First-principles data

Compound  Space group  System  expt.  Functional  Remark  Result
BaMg2Bi2  P-3m1  under +1.5% of biaxial strain in the (0001) plane  -  DFT-HSE06  -  theoretical widest gap near the Fermi level 0.880 eV; theoretical gap between filled and empty levels 0.880 eV
ZrSiO4  Imm2  -  ZrSiO4 (amorphous): band gap = 6.0 eV  r2SCANh  -  theoretical widest gap near the Fermi level 6.272 eV; theoretical gap between filled and empty levels 6.272 eV
phenacite-type germanium nitride  -  neutral vacancy on the N sublattice (site 1 of 2), 28-atom cell  -  HSEsol  -  theoretical widest gap near the Fermi level 2.406 eV; theoretical gap between filled and empty levels 0.000 eV
ordered As₂S₁.₅Se₁.₅  -  neutral vacancy on the S sublattice (site 2 of 3) in a sheet, 30-atom cell  -  PBE+D3(BJ)  -  theoretical widest gap near the Fermi level 0.615 eV; theoretical gap between filled and empty levels 0.615 eV
ordered AlP₀.₈As₀.₂  R3m  C replacing P (site 1 of 4), 1 in 12  -  DFT-r2SCAN  -  theoretical widest gap near the Fermi level 1.508 eV; theoretical gap between filled and empty levels 0.000 eV
YScSi2O7  C2  Al substituting for Si, 1 in 6  -  DFT-PBEsol  -  theoretical widest gap near the Fermi level 4.654 eV; theoretical gap between filled and empty levels 0.090 eV
Bi1 Sb3 Se3 Te3  P1  As replacing Sb (next to 2 Se and 4 Te), 1 in 9  -  PBE0  -  theoretical widest gap near the Fermi level 1.087 eV; theoretical gap between filled and empty levels 1.087 eV
Al1 Ga1 S3  R3c  neutral vacancy on the S sublattice, 40-atom cell  -  DFT-PBEsol  -  theoretical widest gap near the Fermi level 1.548 eV; theoretical gap between filled and empty levels 1.548 eV
Mo1 S3 Se1 W1  P3m1  -  -  GFN1-xTB (tight binding)  doubtful: it relaxed to a cell whose proportions differ from the given one's by over 8%  theoretical widest gap near the Fermi level 0.704 eV; theoretical gap between filled and empty levels 0.704 eV
Cr1 Fe1 O3  R-3  Pt replacing Cr, 1 in 8  undoped Cr1 Fe1 O3 (alloy, R-3c): band gap = 1.67 eV (diffuse reflectance at room temperature)  DFT-r2SCAN  -  theoretical widest gap near the Fermi level 0.501 eV; theoretical gap between filled and empty levels 0.000 eV
ordered AlAs₀.₇₅Sb₀.₂₅  Cm  neutral vacancy on the Al sublattice (site 4 of 4), under +1.2% of biaxial strain in the (10-10) plane (on the ordered crystal's own axes), 32-atom cell  -  DFT-HSE06  doubtful  theoretical widest gap near the Fermi level 0.901 eV; net spin moment of the cell 0.500 μB; largest spin moment on one atom 0.141 μB
rock salt cesium iodide  -  -  CsI (Pm-3m): band gap = 6.2 eV  HSE06@PBE  -  theoretical widest gap near the Fermi level 4.933 eV; theoretical gap between filled and empty levels 4.933 eV
ordered Sn₀.₂Si₀.₃Ge₀.₅  C2  -  -  DFT-HSE06  -  theoretical widest gap near the Fermi level 1.072 eV; theoretical gap between filled and empty levels 1.072 eV
2H-SnS2  P-3m1  Sb substituting for Sn, 1 in 9  SnS2 (P-3m1): band gap = 2.28 eV (single crystal, p-type, halogen-free vapor transport, 5% excess sulfur)  DFT-HSE06  doubtful  theoretical widest gap near the Fermi level 0.365 eV; net spin moment of the cell 1 μB
Cd3 Se1 Te3 Zn1  R3m  -  -  vdW-DF-cx  -  theoretical widest gap near the Fermi level 0.433 eV; theoretical gap between filled and empty levels 0.433 eV
S1 Sb1 Sc1 Te2  -  Ge replacing Sb in a sheet, 25% Ge  -  DFT (LDA)  -  theoretical widest gap near the Fermi level 0.978 eV; theoretical gap between filled and empty levels 0.000 eV
ordered SnS₀.₅Se₁.₅  P3m1  neutral Se-on-Sn antisite defect (next to 6 Se), 24-atom cell  -  PBE0@PBE  -  theoretical widest gap near the Fermi level 1.856 eV; theoretical gap between filled and empty levels 1.856 eV
Ir1 S1 Sb1  Pmn2₁  Cl replacing S, 1 in 8  -  DFT (LDA)  -  theoretical widest gap near the Fermi level 0.308 eV; theoretical gap between filled and empty levels 0.000 eV
ordered Ge₀.₅Si₀.₅O₂  Cmmm  -  -  HSE06@PBE  -  theoretical widest gap near the Fermi level 5.187 eV; theoretical gap between filled and empty levels 5.187 eV
eitelite Na₂MgC₂O₆  -  -  -  vdW-DF-C09  -  theoretical widest gap near the Fermi level 4.450 eV; theoretical gap between filled and empty levels 4.450 eV
alpha-gallium oxide  -  Zr replacing Ga, 25% Zr  undoped Ga2O3 (α, corundum, R-3c): band gap = 5.1 eV  DFT-PBEsol  -  theoretical widest gap near the Fermi level 2.410 eV; theoretical gap between filled and empty levels 0.000 eV
Al5 Ga1 N6  R3  C replacing N (site 4 of 4), 16.7% C  -  DFT-PBEsol  -  theoretical widest gap near the Fermi level 2.732 eV; theoretical gap between filled and empty levels 0.000 eV
PtPdSe2S2  P-1  neutral S vacancy (next to 2 Pt and 1 S), 24-atom cell  -  HSE06@PBE  -  theoretical widest gap near the Fermi level 0.613 eV; theoretical gap between filled and empty levels 0.613 eV
CdZnSSe  P3m1  -  Cd0.5Zn0.5S0.5Se0.5 (wurtzite, P63mc): band gap = 2.45 eV (film, 300 K, optical transmission)  DFT-PBE  -  theoretical widest gap near the Fermi level 0.669 eV; theoretical gap between filled and empty levels 0.669 eV